Calculated properties

[r2SCAN+D3(BJ)] ordered In0.75Ga0.25Te0.5Se0.5 (R3m), +1.5% shear strain between [1-100] and [11-20]: elastic strain energy = 0.503 meV/atom, shear stress component = 0.343 GPa
[r2SCAN] Sr2TiRuO6 (I4/m), at 5 GPa (remark: without LO-TO splitting): highest Γ-point phonon frequency = 837 cm-1
[HSE06] TiNbRu3Ag (Amm2): DOS within ~0.2 eV of E_F = 0.452 states/eV per atom
[MS-PBEl] Ga5SbAs4 (I-4m2): cell volume per atom = 25 Å3/atom
[PBE0-1/3] KLi4NBr2 (R-3m): calculated E_g^dir = 3.410 eV, G_H = 17.27 GPa, isotropic Young's modulus in the Voigt–Reuss–Hill (VRH) scheme = 43.76 GPa, C11 = 50.72 GPa, C12 = 24.13 GPa, C13 = 16.11 GPa
[PBEsol] Y4AgZn (P4/mmm): C33 = 80.05 GPa, C44 = 38.90 GPa, Poisson's ratio (Voigt–Reuss–Hill average) = 0.282, v_L (polycrystal) = 4.006 km/s, transverse sound velocity v_t of the polycrystalline aggregate = 2.208 km/s, Debye temperature Θ_D from the average sound velocity = 248.7 K
[r2SCAN-L] TiMo2Ga (P4/mmm) (remark: doubtful): avg. Fermi velocity v_F = 5.028 10⁵ m/s
[LDA] zinc-blende ZnSe (F-43m), -1.5% uniaxial strain along [001] (remark: doubtful): average ε_∞ = 7.483, mean long-wavelength refractive index = 2.735; vs expt.: unstrained ZnSe (F-43m): refractive index 2.4 (infrared); unstrained ZnSe (zincblende, F-43m): electronic permittivity 6.1
[PBEsol] Zr2Fe (I4/mcm): calculated band gap = 0.0 eV; vs expt.: band gap 0 eV (a metal, no gap)
[HSE06] NbCo2Cu (Fm-3m), +0.75% biaxial strain in the (001) plane (remark: without LO-TO splitting): highest Γ-point phonon frequency = 253 cm-1
[r2SCAN-L] MoRh2Zn (Pmmm): cell volume per atom = 14 Å3/atom
[TPSS] NaBrF2 (P63/mmc), at 4 GPa: calculated band gap = 1.7 eV
[r2SCAN] Bi3SbO2Se4 (Cm): a-axis lattice constant = 15.70 angstrom, unit-cell parameter b = 4.015 angstrom, c-axis lattice parameter = 7.968 angstrom, ρ = 7.251 g/cm^3, average nearest-neighbor distance = 2.441 angstrom, conventional unit cell angle β = 90.63 deg
[r2SCAN+SOC] Sc4Au3In (R-3m): DOS within ~0.2 eV of E_F = 0.656 states/eV per atom
[PBEsol] Rh2CuInB (P4/mmm): cell volume per atom = 13 Å3/atom
[rSCAN] Ni3AuIn8 (Pm-3m): DOS within ~0.4 eV of E_F = 0.419 states/eV per atom
[HSE06] GeSi5C5Sn (P3m1), at 20 GPa: calculated band gap = 0.0 eV
[HSE06] ordered AgIn0.5Ga0.5SeTe (C2), +2% biaxial strain in the (001) plane: calculated band gap = 1.0 eV
[r2SCAN] In5GaP6 (P3m1): directionally averaged hole effective mass (harmonic mean) = 0.211 m_0
[PET-OMat-S (machine-learned potential)] PbHg3Se2Te2 (Cm): cell volume per atom = 34 Å3/atom
[r2SCAN+D3(BJ)] Mg2SCl2 (R-3m): cell volume per atom = 20 Å3/atom
[r2SCAN] ordered Sn0.5Ge0.5 (P-6m2), -1% uniaxial strain along [0001]: DOS within ~0.2 eV of E_F = 0.029 states/eV per atom, elastic strain energy = 1.197 meV/atom, uniaxial tensile stress (negative in compression) = -1.206 GPa
[LDA+U] ordered CoPSe0.75S0.25 (R3): G_H = 130.1 GPa, isotropic Young's modulus in the Voigt–Reuss–Hill (VRH) scheme = 310.5 GPa, frequency of the highest optical mode at Γ in the computed cell = 441.5 cm-1, E_mix (ref. CoPSe and CoPS, both P213) = 11.05 meV/atom, Poisson's ratio (Voigt–Reuss–Hill average) = 0.194, v_L (polycrystal) = 7.276 km/s
[LDA] LuRu2Ga2B (P4/mmm): DOS within ~0.2 eV of E_F = 0.306 states/eV per atom
[r2SCAN] YNiB2 (Amm2), on the lattice of YNiC2: DOS within ~0.2 eV of E_F = 0.614 states/eV per atom, avg. Fermi velocity v_F = 2.720 10⁵ m/s
[PBEsol] SrYSn4 (I-4m2): formation energy from the elements = -0.4 eV/atom
[PBEsol] GaBP2 (P3m1): Debye temperature Θ_D from the average sound velocity = 610.4 K
[MACE-MPA-0 (machine-learned potential)] GaVO4 (C2/m): frequency of the highest optical mode at Γ in the computed cell = 905.5 cm-1
[AM05] ordered Mg0.4Zn0.6S0.8Se0.2 (I-4m2): formation energy from the elements = -0.9 eV/atom
[r2SCAN] ZrWSi (P-62m) (remark: doubtful): basal-plane ρ_e-ph at room temperature = 249.0 micro-ohm cm, phonon resistivity ρ_ph parallel to c at room temperature = 85.23 micro-ohm cm, electron-phonon coupling parameter = 1.155, average distance an electron travels between collisions at room temperature = 1.249 nm
[HSE06] ordered Cs0.5K0.5MgSb0.25As0.75 (I4mm), -0.75% biaxial strain in the (001) plane: cell volume per atom = 31 Å3/atom
[TM] Sc3AlO6 (R-3): formation energy from the elements = -3.5 eV/atom